| Formula | Space group | Method | Volume [Å³/atom] | experimental value |
|---|---|---|---|---|
| Sb₆S₄Se₂Te₃ | Cm, no. 8 | r²SCAN+D3(BJ) | 27.9 | - |
| NiTaO₄ | I4₁md, no. 109 | MACE-MPA-0 (machine-learned potential) | 11.3 | - |
| CeS₂ | Fm3̄m, no. 225 | DFT-r2SCAN | 23.4 | CeS2 (Pnma): volume 22.42 Å³/atom (diffraction) |
| La₁₀Ag₈ZnCu | I4/mmm, no. 139 | DFT-PBEsol | 25.9 | - |
| Pd₄Ga₃Sn | R3, no. 146 | DFT-r2SCAN | 15.8 | - |
| YNi₂Ge | P6₃/mmc, no. 194 | DFT-PBEsol | 15.8 | - |
| Ba₃Al₂Bi₄ | C2/m, no. 12 | SevenNet-l3i5 (machine-learned potential) | 37.8 | - |
| CsAuTe₂Se | C2/c, no. 15 | DFT-r2SCAN | 37.9 | - |
| Rb₃LuF₆ | C2/m, no. 12 | DFT-HSE06 | 21.2 | - |
| Cu₂SnS₃ | Cmc2₁, no. 36 | DFT-r2SCAN | 20.0 | Cu2SnS3 (Cc): volume 20.06 Å³/atom (293 K, diffraction) |
| Ti₂Os₃RuSi₂ | Pn3̄m, no. 224 | PET-OMAD-S (machine-learned potential) | 13.3 | - |
| Ca₁₀LiIn | P1̄, no. 2 | DFT-r2SCAN | 38.8 | - |
| Sr₆S₅Se | C2/m, no. 12 | DFT-HSE06 | 28.0 | - |
| Sr₂GeAs₂ | P2₁/c, no. 14 | DFT-r2SCAN | 28.0 | - |
| InAl₃GaSb₅ | Cm, no. 8 | DFT-PBEsol | 30.1 | - |
| Cd₆Te₄SSe | Cm, no. 8 | PET-OMat-S (machine-learned potential) | 33.4 | - |
| Ba₂SiSe₃S₂ | Cm, no. 8 | DFT-r2SCAN | 29.7 | - |
| PtSSe | Cm, no. 8 | rVV10 | 20.8 | - |
| Mo2CoNiSi2 | R3m | DFT-PBEsol | 13.9 | - |
| V3CrRh20 | Fmm2 | SevenNet-0 (machine-learned potential) | 14.0 | - |
| ordered AgBr₀.₅Cl₁.₅ | Pm, no. 6 | DFT (LDA) | 22.9 | - |
| HfBi₂ | P4/nmm, no. 129 | OFR2 | 26.3 | - |
| Sc₆Cd₅Si | Cmmm, no. 65 | r²SCAN+D3(BJ) | 20.6 | - |
| CaZnGe | P6₃/mmc, no. 194 | DFT-PBEsol | 21.0 | - |
| BaMg₂P₂O₈ | P3̄, no. 147 | MACE-MPA-0+D3(BJ) (machine-learned potential) | 15.5 | - |
| Cd₆Te₃S₂Se | Cm, no. 8 | DFT-r2SCAN | 30.6 | - |
| Sc₄As₃Se | Pm3̄m, no. 221 | DFT (LDA) | 19.2 | - |
| Ca₂Pd₆Sb | C2/m, no. 12 | PET-MAD-S 1.6 (machine-learned potential) | 19.1 | - |
| Y₃RhGa₃Sn₂ | P6̄2m, no. 189 | PET-MAD-S 1.6 (machine-learned potential) | 21.7 | - |
| Au2Al | Pnma | MACE-MPA-0 (machine-learned potential) | 17.0 | - |
| TaTi₅WCo₅ | Imm2, no. 44 | EAM (force field) | 14.8 | - |
| GaSe | Fm3̄m, no. 225 | MACE-MPA-0 (machine-learned potential) | 21.8 | GaSe (P63/mmc): volume 24.24 Å³/atom (diffraction) |